Simulation summary

| Formula | Symmetry | Case | Method | Remark | Result | observed |
|---|---|---|---|---|---|---|
| WAl$_{3}$ intermetallic | Pmm2, No. 25 | neutral tungsten antisite on the aluminum site (site 2 of 3), 32-atom simulation cell, W-rich chemical potentials | PBEsol | - | energy of formation 0.46 eV | - |
| kesterite CZGS | I$\bar{4}$, No. 82 | tungsten on the germanium site, substituted fraction x = 1/4 | PBEsol | doubtful | theoretical largest gap near E$_{F}$ 0.218 eV | undoped Cu2ZnGeS4 (I-4): band gap 2.07 eV (300 K, optical transmission) |
| RuNi$_{3}$Al$_{4}$ intermetallic | P4/mmm, No. 123 | (1 1 0) facet, film thickness 8.3 Å | PBEsol | - | γ$_{surf}$ 1.94 J m⁻² | - |
| TaNb2MoCo12 | I4mm | neutral Mo-on-Co antisite (site 3 of 4), 32-atom cell | r2SCAN | - | average DOS within approximately ±0.4 eV of the Fermi level 0.822 states/eV per atom | - |
| MnPdTe$_{4}$ (manganese palladium telluride) | C2/m, No. 12 | - | HLE17 | - | average DOS within approximately ±0.2 eV of the Fermi level 0.480 states/eV per atom; spin polarization near E$_{F}$ 17.71 %; max. atomic spin moment m$_{s}$ 3.745 μB | - |
| Ti4NiZn | P4/mmm | (110) surface, 4.2 Å film | HSE06 | - | theoretical E$_{g}$ 0.00 eV | - |
| zinc-blende lithium chloride(1 1 0) | - | film thickness 15.4 Å | HSE06 | - | EA 1.33 eV | - |
| Pt2Ge | I4/mmm | Al substituting for Ge, 1 in 8 | r2SCAN+SOC | - | substitution energy -1.37 eV | - |
| wolframite-type scandium tantalate | - | yttrium on the scandium site, substituted fraction x = 1/4 | HSE06 | doubtful: it includes the strain energy of another functional's geometry | substitution energy -0.12 eV | - |
| FeAsSe(0 1 0) | P2$_{1}$/c, No. 14 | film thickness 11.6 Å | LDA | doubtful: it includes the strain energy of another functional's geometry | γ$_{surf}$ 1.44 J m⁻² | - |
| SrBaCdPbTe$_{4}$ | P$\bar{1}$, No. 2 | - | LDA | doubtful | m$_{e}$* 0.21 m_0 | - |
| BaMgAuAg intermetallic | R3m, No. 160 | (11$\bar{2}$0) facet, film thickness 4.7 Å | HSE06 | doubtful: it includes the strain energy of another functional's geometry | γ$_{surf}$ 0.59 J m⁻² | - |
| Pt2Si | P31m | Al substituting for Pt (11-fold site), 1 in 18 | SCAN+rVV10 | doubtful: it includes the strain energy of another functional's geometry | substitution energy -0.16 eV | - |
| ScGe$_{2}$TaO$_{8}$ | I$\bar{4}$, No. 82 | neutral missing germanium atom (site 2 of 2), 24-atom supercell | DD-r2SCANH | - | theoretical largest gap near E$_{F}$ 3.480 eV; theoretical energy gap between occupied and unoccupied states 3.480 eV; net spin magnetic moment per cell 4 μB; max. atomic spin moment m$_{s}$ 0.856 μB | - |
| Zr$_{2}$WMoS$_{8}$ (zirconium tungsten molybdenum sulfide) | Pmm2, No. 25 | selenium on the sulfur site (next to 2 Mo and 1 Zr), substituted fraction x = 1/16 | LDA | doubtful: it includes the strain energy of another functional's geometry | substitution energy 0.66 eV | - |
| Cd$_{3}$ZnS$_{4}$ (cadmium zinc sulfide) | P3m1, No. 156 | - | BEEF-vdW | - | theoretical largest gap near E$_{F}$ 1.343 eV; theoretical energy gap between occupied and unoccupied states 1.343 eV | - |
| Zr$_{2}$FePtAs$_{2}$ (zirconium iron platinum arsenide) | I$\bar{4}$2d, No. 122 | - | r2SCAN | - | volume 18.0 A^3/atom | - |
| cubic zinc peroxide | - | boron on the zinc site, substituted fraction x = 1/8 | SevenNet-l3i5 (machine-learned potential) | - | substitution energy -0.24 eV | - |
| Ba$_{3}$Ru$_{4}$Ga$_{4}$ intermetallic | I$\bar{4}$3m, No. 217 | - | PET-MAD-S 1.6 (machine-learned potential) | - | isotropic shear modulus μ (Hill approximation) 24.44 GPa; aggregate Young's modulus Y (VRH) 65.63 GPa; stiffness matrix element C11 100.8 GPa; stiffness matrix element C12 53.68 GPa; stiffness matrix element C44 25.04 GPa; Poisson's ratio ν$_{H}$ in the Hill approximation 0.342 | - |
| Mn$_{4}$GaAl intermetallic | Cmmm, No. 65 | (1 0 0) facet, film thickness 5.8 Å | HISS | doubtful | spin polarization near E$_{F}$ 21.10 % | - |
| Nb$_{3}$W$_{2}$Mo$_{3}$ intermetallic | P$\bar{1}$, No. 2 | - | r2SCAN | - | lattice parameter a 3.199 angstrom; unit-cell parameter b 4.519 angstrom; unit-cell parameter c 9.522 angstrom; density 11.78 g/cm³; average nearest-neighbor distance ⟨d$_{NN}$⟩ 2.734 angstrom; shortest nearest-neighbor distance 2.700 angstrom | - |
| Mg7Sn | I4/mmm | (100) surface, 6.7 Å film | PBEsol | - | work function φ 3.71 eV | - |
| Ni$_{2}$Ag$_{2}$Cu$_{2}$Al$_{9}$ intermetallic | P3m1, No. 156 | neutral missing nickel atom (site 2 of 2), 45-atom supercell | PBEsol | - | average DOS within approximately ±0.4 eV of the Fermi level 0.242 states/eV per atom | - |
| ZnCd$_{3}$Hg$_{6}$S$_{4}$Te$_{6}$ | Pm, No. 6 | - | SG4 | - | E$_{form}$ -0.23 eV per atom | - |
| anti-Th3P4-type Gd$_{4}$Sb$_{3}$ | - | zirconium on the gadolinium site, substituted fraction x = 1/16 | r2SCAN | - | average DOS within approximately ±0.4 eV of the Fermi level 0.522 states/eV per atom; spin polarization near E$_{F}$ 12.99 %; net spin magnetic moment per cell 117.6 μB; max. atomic spin moment m$_{s}$ 7.067 μB | - |
| CsKZnSn intermetallic | P2$_{1}$/m, No. 11 | neutral tin antisite on the zinc site, 32-atom supercell, referenced to the pure elements | r2SCAN+D3(BJ) | - | energy of formation 0.26 eV | - |
| Na$_{2}$CdSiS$_{4}$ | I$\bar{4}$2m, No. 121 | - | LDA | - | directionally averaged hole effective mass (harmonic mean) 1.053 m_0 | - |
| PtPd$_{2}$Al intermetallic | Fmmm, No. 69 | - | r2SCAN | - | lattice parameter a 7.570 angstrom; unit-cell parameter b 7.705 angstrom; unit-cell parameter c 8.028 angstrom | - |
| HfPt2S2Se4 | C2/m | sheet, 2 layers | r2SCAN+D3(BJ) | - | E$_{vac}$ − E$_{VBM}$ 5.79 eV | - |
| Mg$_{4}$Au$_{3}$Cu intermetallic | R$\bar{3}$m, No. 166 | (11$\bar{2}$0) facet, film thickness 11.4 Å | BLYP | doubtful: it includes the strain energy of another functional's geometry | γ$_{surf}$ 0.72 J m⁻² | - |
| hexagonal hafnium diboride | - | titanium on the hafnium site, substituted fraction x = 1/8 | HSE06 | - | substitution energy 0.06 eV | - |
| alpha-vanadium(V) oxide | - | - | vdW-DF-C09 | - | theoretical largest gap near E$_{F}$ 1.672 eV; theoretical energy gap between occupied and unoccupied states 1.672 eV | band gap 2.35 eV |